Simulation summary

Within revTPSS, Pt<sub>2</sub>TiSe<sub>6</sub> (P-3m1) is found to have a density of states within about 0.2 eV of the Fermi energy of 0.266 states/eV per atom. beta-SnSe (-0.8% (010) biaxial strain) was studied in rev-vdW-DF2 (remark: without LO-TO splitting), where its maximum zone-center phonon frequency (no LO-TO splitting) equals 157 cm-1. AlZnGd<sub>3</sub>S<sub>7</sub> (P6<sub>3</sub>) was studied in PBE+U, where its cell volume per atom equals 21.8 Å3/atom. Within optB86b-vdW, face-centered cubic Ru is found to have a cell volume per atom of 13.6 Å3/atom. When Ru (P63/mmc) is measured, the volume is 13.55 Å³/atom (diffraction). Within DFT-LDA, ordered In<sub>0.25</sub>Ga<sub>0.5</sub>Al<sub>0.25</sub>P (Pm) is found to have a conduction-band effective mass of 0.16 m_e. V<sub>2</sub>Nb<sub>4</sub>C<sub>3</sub>N<sub>3</sub> (P3m1) (+3% (11-20) biaxial strain) was studied in GGA-PBEsol, where its unit cell dimension a equals 3.117 angstrom, its lattice parameter c equals 15.35 angstrom, its mass per unit volume equals 7.291 g cm⁻³, its average nearest-neighbor distance equals 2.123 angstrom, its shortest C nearest-neighbour distance equals 2.013 angstrom and its distance from C to its farthest first-shell neighbor equals 2.300 angstrom. Within GGA-PBEsol, CoRh (P-6m2) (+1.2% (10-10) biaxial strain) is found to have a total magnetic moment per atom of 1.21 μB per atom. Sn<sub>2</sub>LaNaO<sub>6</sub> (P4/mmm) was studied in PBE+D3 (remark: doubtful: it includes the strain energy of another functional's geometry), where its enthalpy of formation equals -2.08 eV/atom. Si2N2O (Cmc21) (-1.6% biaxial strain in the (001) plane) was studied in GGA-PBEsol, where its unit cell dimension a equals 8.788 angstrom, its cell parameter along the b axis equals 5.432 angstrom, its lattice parameter c equals 4.883 angstrom, its mass per unit volume equals 2.854 g cm⁻³, its average nearest-neighbor distance equals 1.665 angstrom and its shortest O nearest-neighbour distance equals 1.627 angstrom. Measurements on Si2N2O (Cmc21) find a = 8.871, b = 5.491, c = 4.85 Å (diffraction, on the paper's own axes). Measurements on unstrained Si2N2O (orthorhombic, Cmc21) find a density of 2.81 g/cm³ (theoretical (full) density). ordered AlP<sub>0.4</sub>As<sub>0.6</sub> (I-4m2) (uniaxially strained by +1% along [100]) was studied in HSE, where its calculated band-gap energy equals 2.09 eV. Within GGA-PBEsol, C14 Laves phase TiFe2 (P63/mmc) (+3% uniaxial strain along [11-20]) is found to have a density of states within about 0.4 eV of the Fermi energy of 1.310 states/eV per atom, a spin polarization near E<sub>F</sub> of -10.55 %, a largest atomic spin magnetic moment of 1.073 μ_B and a uniaxial normal stress (compression negative) of 6.504 GPa. Measurements on TiFe2 (P63/mmc) find an ordered moment of 1.4 μB (for Fe, the largest, on the 6h site, at 4 K). Within GGA-PBE, NbHfCo<sub>4</sub>Si<sub>4</sub> (Cmmm) (+0.8% (010) biaxial strain) is found to have a unit cell dimension a of 5.252 angstrom, a cell parameter along the b axis of 9.648 angstrom, a lattice parameter c of 5.253 angstrom, a mass per unit volume of 7.729 g cm⁻³, an average nearest-neighbor distance of 2.364 angstrom and a shortest Hf nearest-neighbour distance of 2.870 angstrom. Ti<sub>2</sub>GaAgO<sub>6</sub> (P4/mmm) was studied in GGA-PBEsol, where its enthalpy of formation equals -1.88 eV/atom. Within MS2, L10 PtFe (P4/mmm) is found to have a cell volume per atom of 13.6 Å3/atom. In experiments on it, the volume is 13.70 Å³/atom (diffraction). Within MACE-MPA-0 (machine-learned potential), PdCoNi (P-6m2) is found to have a cell volume per atom of 12.8 Å3/atom. Within GGA-PBEsol, karelianite (V<sub>2</sub>O<sub>3</sub>) (+1.5% (0001) biaxial strain) (remark: doubtful) is found to have a density of states within about 0.2 eV of the Fermi energy of 0.341 states/eV per atom and a spin polarization near E<sub>F</sub> of 46.10 %. Within GGA-PBE, CdAl2HfO6 (P-3m1) (+1.5% biaxial strain in the (0001) plane) (remark: without LO-TO splitting) is found to have a maximum zone-center phonon frequency (no LO-TO splitting) of 915 cm-1. VRe3 (Cmmm) was studied in GGA-PBEsol, where its cell volume per atom equals 14.2 Å3/atom. Within revPBE, Li3In (Fm-3m) (+3% uniaxial strain along [110], other dimensions held) is found to have a calculated band-gap energy of 0.00 eV. Within GGA-PBEsol, CaCsBr<sub>3</sub> (P6<sub>3</sub>/mmc) (remark: without LO-TO splitting) is found to have a maximum zone-center phonon frequency (no LO-TO splitting) of 281 cm-1. Within PET-OMAD-S (machine-learned potential), BN (Fm-3m) is found to have a cell volume per atom of 5.3 Å3/atom. In experiments on BN (F-43m), the volume is 5.91 Å³/atom (diffraction). Within rSCAN, LiScSe2 (Imma) (remark: doubtful: it includes the strain energy of another functional's geometry) is found to have an enthalpy of formation of -1.80 eV/atom. ordered IrPdGe<sub>0.5</sub>Si<sub>1.5</sub> (Pm) was studied in PW91, where its density of states within about 0.2 eV of the Fermi energy equals 0.238 states/eV per atom. ordered Ta<sub>0.5</sub>Nb<sub>1.5</sub>AsBi (Pmm2) was studied in SevenNet-l3i5 (machine-learned potential) (remark: doubtful: it relaxed to a cell whose proportions differ from the given one's by over 8%), where its modulus of rigidity (Hill average) equals 30.98 GPa, its polycrystalline Young's modulus (Hill) equals 86.81 GPa, its isotropic Poisson ratio (VRH) equals 0.401, its longitudinal sound speed in the polycrystalline material equals 4.255 km s⁻¹, its polycrystalline transverse sound velocity equals 1.730 km s⁻¹ and its Debye temperature (elastic) equals 212.7 K. TiBaO<sub>3</sub> (Amm2) was studied in GGA-PBEsol, where its lowest q = 0 optical phonon frequency ν<sub>opt</sub> (minus sign if imaginary) equals -77.76 cm-1, its mean high-frequency relative permittivity equals 6.025 and its directionally averaged long-wavelength refractive index equals 2.455. In experiments on it, the refractive index is 2.395 (orthorhombic, at 589 nm, least principal value). In experiments on TiBaO3 (P4mm), the electronic permittivity is 5.76 (square of refractive index). Ba3Au2 (R-3) (+2% biaxial strain in the (0001) plane, other dimensions held) was studied in CHGNet 0.3.0 (machine-learned potential), where its elastic strain energy equals 3.937 meV/atom and its half-trace of the in-plane stress tensor (compression negative) equals 0.775 GPa. HfTi3N4Cl4 (Cmm2) was studied in PBE+D3(BJ), where its unit cell dimension a equals 6.618 angstrom, its cell parameter along the b axis equals 7.957 angstrom, its lattice parameter c equals 7.830 angstrom, its mass per unit volume equals 4.188 g cm⁻³ and its average nearest-neighbor distance equals 2.158 angstrom. Within GGA-PBEsol, MnCuSb (I-4m2) (-2% (001) biaxial strain) is found to have a calculated band-gap energy of 0.00 eV. In the lab, unstrained MnCuSb (F-43m) shows a band gap of 0 eV (a metal, no gap). Within DFT-LDA, Mg<sub>3</sub>SeTe<sub>2</sub> (I-4m2) is found to have an incompressibility of 42 GPa. Within GGA-PBEsol, Co<sub>6</sub>HfGe<sub>6</sub> (P6/mmm) (+2.4% biaxial strain in (0001), no Poisson relaxation) is found to have an average nearest-neighbor distance of 2.440 angstrom, a shortest Hf nearest-neighbour distance of 2.607 angstrom and a distance from Hf to its farthest first-shell neighbor of 3.189 angstrom. PbCaZr2O6 (P4/mmm) was studied in SCAN, where its conduction-band effective mass equals 0.70 m_e. Within EAM (force field), L12 Au<sub>3</sub>Ag (+0.5% (001) biaxial strain) is found to have a cell volume per atom of 16.8 Å3/atom.